DFT results

1. MnBr2 in P-3m1: r²SCAN0 computed VBM–CBM gap 6.02 eV; vs lab value: MnBr2 (P-3m1): band gap 4.4 eV (film, 1 layer, 1.7 K, scanning tunnelling spectroscopy)
2. zinc blende CuCl, based on the r2SCAN crystal structure: HSE06 with spin-orbit coupling computed VBM–CBM gap 2.35 eV; vs lab value: band gap 3.31 eV
3. portlandite (Ca(OH)₂): LAK c33 56.8 GPa, c44 15.9 GPa, c66 39.3 GPa; vs lab value: C33 33.6 GPa (single crystal, Brillouin scattering), C44 12 GPa (single crystal, Brillouin scattering), C66 36.3 GPa (single crystal, Brillouin scattering)
4. Zr2Ag in I4/mmm: rev-vdW-DF2 E_f -0.13 eV per atom